DFT results

We ran r2SCAN on LuOBr (#129) and found that its ΔEf is -3.14 eV atom⁻¹. We ran HSE06 on ordered Ga₂Se₀.₅S₂.₅ (#1) and found that its calculated min. direct gap is 2.55 eV. We ran r2SCAN+D4 on SCl₃F₃ (#82) and found that its average volume per atom is 21.5 Å^3/atom. When SrMgSiS₄ (#82) is calculated with r2SCAN+rVV10, the average volume per atom is 23.1 Å^3/atom. We ran PBE on the bismuth copper tungsten oxide BiCuW₂O₈ (#2) and found that its volumetric mass density is 7.64 g/cm³, its energy above the convex hull of competing phases is 26 meV per atom and its cohesive energy of the solid is 5.73 eV atom⁻¹. When the titanium iridium phosphide TiIrP (#62) is calculated with PBE, the ΔEf is -1.05 eV atom⁻¹. In the lab, CaMg2 (P63/mmc) shows a volume of 28.74 Å³/atom (293 K, diffraction). We ran PBE on intermetallic CaMg₂ (#194) and found that its average volume per atom is 28.3 Å^3/atom. We ran r2SCAN on intermetallic TaNiIr (#44) and found that its volumetric mass density is 16.79 g/cm³, its cohesive energy of the solid is 7.04 eV atom⁻¹ and its electronic density of states at the Fermi level N(EF) is 0.46 per eV per atom.